Simulation summary

With TPSS, we obtain for Al substituting for Zn (site 2 of 4) in HgZn2SSe2 (Pm) (1 in 8) (remark: doubtful: it includes the strain energy of another functional's geometry) a ΔE_sub of 0.17 eV.
With r²SCAN+SOC, we obtain for an IrLaGe2Si(100) slab (I4mm) (8.8 Å thin film) an electron work function of 4.17 eV.
Calculations on Ni substituting for Pd in PdAl (P213) (1 in 16) with DFT (r2SCAN) yield an average DOS within approximately ±0.4 eV of the Fermi level of 0.268 states/eV per atom.
Calculations on Cu3Y3CdMg2 (Amm2) with DFT (r2SCAN) yield a crystallographic density D_x of 5.421 g cm⁻³, a mean distance to the closest neighbouring atom of 2.819 Å, a lattice parameter a of 3.946 Å, a lattice parameter b of 12.90 Å, a lattice parameter c of 7.444 Å and a mean separation ⟨d⟩ between magnesium and its 12 closest neighbors of 3.100 Å.
With hybrid DFT (HSE06), we obtain for Ni9MoTi2 (P4/mmm) an average DOS within approximately ±0.4 eV of the Fermi level of 0.797 states/eV per atom.
With r²SCAN+rVV10, we obtain for a neutral Co vacancy defect in Co4TaYB4 (P4/mmm) (40-atom host supercell) an average DOS within approximately ±0.4 eV of the Fermi level of 0.504 states/eV per atom.
With DFT-PBEsol, we obtain for AlCoF6 (R-3) a volume of 11.6 Å³ per atom.
Calculations on MnCrO2F2 (Cmmm) with rVV10 yield a volume of 10.9 Å³ per atom.
Calculations on PbIn2ThTe4 (P2/m) with hybrid DFT (HSE06) yield a calculated max. energy gap near E_F of 0.813 eV and a calculated energy gap between occupied and unoccupied states of 0.813 eV.
Calculations on substitutional Ca on the Pt site in Cu3Pt (Pm-3m) (substituted fraction x = 1/8) with DFT (r2SCAN) (remark: doubtful: it includes the strain energy of another functional's geometry) yield a ΔE_sub of 1.46 eV.
Calculations on a Ti4CO5(100) slab (C2/m) (12.2 Å thin film) with hybrid DFT (HSE06) yield an average DOS within approximately ±0.2 eV of the Fermi level of 0.149 states/eV per atom.
Calculations on a ZnCoMn2(110) slab (F-43m) (4.0 Å thin film) with AM05 yield a largest atomic spin magnetic moment of 3.970 Bohr magnetons.
Calculations on substitutional As on the Sn site (site 3 of 4) in Sn9La2Mg (P4/mmm) (substituted fraction x = 1/18) with OFR2 yield an average DOS within approximately ±0.4 eV of the Fermi level of 0.530 states/eV per atom.
With v2-sregTM, we obtain for CrNb4N5 (I4/m) an average DOS within approximately ±0.2 eV of the Fermi level of 0.388 states/eV per atom, a spin polarization near the Fermi level of 20.53 % and a largest atomic spin magnetic moment of 2.591 Bohr magnetons.
With DFT-PBEsol, we obtain for Al5NiPd4 (P4/mmm) (remark: without LO-TO splitting) an ω_max(Γ) of 367 1/cm.
With DFT-PBEsol, we obtain for CrMo2VN4 (P3m1) an elastic stiffness constant C33 of 830.3 GPa, an elastic stiffness constant C44 of 264.0 GPa, a VRH Poisson's ratio of 0.222, an aggregate compressional wave velocity V_P of 9.378 km/s, a S-wave velocity of the polycrystalline material of 5.609 km/s and a Debye characteristic temperature from elastic data of 888.8 K.
With hybrid DFT (HSE06), we obtain for Ag3Ba2Se2S2 (I4/mmm) an average DOS within approximately ±0.2 eV of the Fermi level of 0.127 states/eV per atom.
Calculations on a nanosheet of Ta3Te2 (I4/mmm) (number of layers: 1) with r²SCAN+D3(BJ) (remark: doubtful) yield an electron work function of 3.70 eV.
With DFT (r2SCAN), we obtain for InHgCuTe3 (Cm) a lattice parameter a of 14.89 Å, a lattice parameter b of 4.483 Å and a lattice parameter c of 6.352 Å.
With r²SCAN+SOC, we obtain for a RuSrGe3(11-20) slab (P63/mmc) (12.3 Å thin film) (remark: doubtful: it includes the strain energy of another functional's geometry) a surface energy of 1.05 J/m^2.
Calculations on a thin film exposing the (101) face of Cu3Ag2 (around 8 angstroms thick, outermost silver swapped out for indium) with hybrid DFT (HSE06) yield a calculated bandgap of 0.00 eV.
With DFT (r2SCAN), we obtain for tetragonal GeO2 a formation energy of -1.86 eV per atom. When GeO2 (P42/mnm) is measured, the formation enthalpy is -580.1 kJ/mol (298.15 K).
Calculations on a MgSeO4(100) slab (I-4) (8.1 Å thin film) with hybrid DFT (HSE06) yield a calculated bandgap of 5.88 eV.
Calculations on substitutional vanadium on the Nb site in Al4Nb2La (I4/mmm) (substituted fraction x = 1/8) with DFT-PBEsol yield an average DOS within approximately ±0.4 eV of the Fermi level of 0.720 states/eV per atom.